Computed values

tetragonal lithium metaborate | AFQMC | cohesive energy: 5.922 eV/atom
CaZn$_2$Ga$_2$N$_4$ [Cm] | PET-OMat-S (machine-learned potential) | lowest optical phonon at the zone centre (negative if imaginary): 94.73 cm⁻¹
Ta$_2$Pd [I4/mcm] | DFT (PBEsol) | phonon-limited resistivity at 300 K: 76.0 μΩ cm
Zr2O [P-3m1] | DFT (PBEsol) | volume: 15.7 Å³/atom
SrY$_3$Si$_4$ [Cm] | DFT (r2SCAN) | density: 4.219 g/cm³ | mean distance to the nearest neighbour: 2.736 Å | lattice constant a: 8.783 Å | lattice constant b: 7.764 Å | lattice constant c: 5.816 Å | β of the conventional cell: 112.1 °
K$_2$HgTe [Fm$\bar{3}$m] | DFT (PBEsol) (remark: without LO-TO splitting) | top optical phonon: 118 cm-1
Si$_2$CN$_4$ [Aea2], +0.5% biaxial strain in the (001) plane | HSE06+BSE | binding energy of the lowest direct exciton: 1.431 eV | refractive index at 589 nm with excitons: 1.880
SnGe$_5$ [Imm2], +1.5% biaxial strain in the (010) plane | DFT (LDA) | volume: 24.1 Å³/atom
AuSn [Fm-3m] | BEEF-vdW | volume: 25.1 Å³/atom; vs measured: AuSn (P63/mmc): volume = 22.35 Å³/atom (diffraction)
Ti$_4$N [Pm$\bar{3}$m] | PBEsol+DMFT | largest lasting moment of a d shell in the paramagnet: 0.353 μB | largest instantaneous moment of a d shell: 1.716 μB | mass enhancement of the quasiparticles: 1.274
Mn$_3$Pt [R$\bar{3}$m] | DFT (LDA) | net moment: 0.31 μB/atom
SrIrRhO6 [P312] | DFT (PBEsol) | bulk modulus: 96 GPa
K$_3$ZnF$_6$ [P$\bar{1}$], +1.5% biaxial strain in the (001) plane | PET-MAD-S 1.6 (machine-learned potential) | energy relative to the unstrained cell: 0.620 meV/atom | mean in-plane stress, positive in tension: 0.312 GPa
MgBeZn$_4$Te$_6$ [P3m1] | DFT (PBEsol) | lowest optical phonon at the zone centre (negative if imaginary): 23.93 cm⁻¹ | mean electronic relative permittivity: 8.170 | mean lattice thermal conductivity at 300 K: 9.952 W/(m K) | lattice thermal conductivity across the c axis at 300 K: 11.45 W/(m K) | mean lattice thermal conductivity at 300 K with a single isotope of each element: 10.32 W/(m K) | long-wavelength refractive index (mean over directions): 2.858
Zn$_2$HfO$_4$ [C2/m] | r²SCAN+D3(BJ)-ATM | static permittivity: 15.2
GaAl$_2$N$_3$ [I$\bar{4}$m2], -1% biaxial strain in the (001) plane | PET-OMat-S+D3(BJ) (machine-learned potential) | mean lattice thermal conductivity at 300 K: 127.2 W/(m K) | lattice thermal conductivity across the c axis at 300 K: 149.0 W/(m K) | mean lattice thermal conductivity at 300 K with a single isotope of each element: 134.2 W/(m K)
ordered NaIn$_{0.5}$Ga$_{0.5}$Se$_2$ [I$\bar{4}$] | hybrid DFT (HSE06) | computed band gap: 2.57 eV
CrAu5 [Cmmm], -2.25% biaxial strain in the (001) plane, other dimensions held | r²SCAN+rVV10 | net moment: 0.00 μB/atom
CMoN₃Ti₃ [#25] | DFT (LDA) | computed band gap: 0.00 eV
Be$_3$Zn$_2$S$_5$ [R3m] | DFT (r2SCAN) | static permittivity: 7.8
AuSbSe$_2$ [R$\bar{3}$m] | M05 | computed smallest direct gap: 3.007 eV
Ag$_2$CdGeS$_2$Se$_2$ [Fmm2], on the lattice of Ag2CdSiS2Se2 | hybrid DFT (HSE06) | computed smallest direct gap: 1.247 eV
Mg2Si [Fm-3m], +2.4% uniaxial strain along [001], other dimensions held | WC | energy relative to the unstrained cell: 4.347 meV/atom | uniaxial stress, positive in tension: 2.721 GPa
ScZnAsO [P4/nmm] | DFT (r2SCAN) | volume: 15.5 Å³/atom
ordered BeTe$_{0.25}$Se$_{0.75}$ [Amm2] | DFT (r2SCAN) | density: 4.289 g/cm³ | mean distance to the nearest neighbour: 2.254 Å | lattice constant a: 3.757 Å | lattice constant b: 8.957 Å | lattice constant c: 9.216 Å | mean distance from Se to its 4 nearest neighbours: 2.261 Å
BaAsO3 [Fm-3m] | vdW-DF2 | shear modulus (Hill average): 58.23 GPa | Young's modulus (Hill average): 149.4 GPa | Poisson's ratio (Hill average): 0.283 | longitudinal speed of sound in a polycrystal: 5.656 km/s | transverse speed of sound in a polycrystal: 3.111 km/s
NaGeAs [R3m] | DFT (PBEsol) | shear modulus (Hill average): 23.13 GPa | Young's modulus (Hill average): 57.45 GPa | elastic constant C11: 91.61 GPa | elastic constant C12: 20.57 GPa | elastic constant C13: 16.53 GPa
AgCu$_3$ [Pmmm] | DFT (r2SCAN) (remark: without LO-TO splitting) | top optical phonon: 222 cm-1
CsNaPo [P4/nmm] | B1WC | computed band gap: 2.16 eV
Cs$_2$LiAg$_3$F$_6$ [C2] | DFT (LDA) | volume: 15.8 Å³/atom
Zr4AlGa [I422] | DFT (r2SCAN) | energy of formation: -0.46 eV/atom
ordered Ga$_{0.25}$Al$_{0.75}$P$_{0.5}$Sb$_{0.5}$ [P$\bar{4}$m2] | DFT (PBEsol) (remark: doubtful) | mean electronic relative permittivity: 11.39 | long-wavelength refractive index (mean over directions): 3.376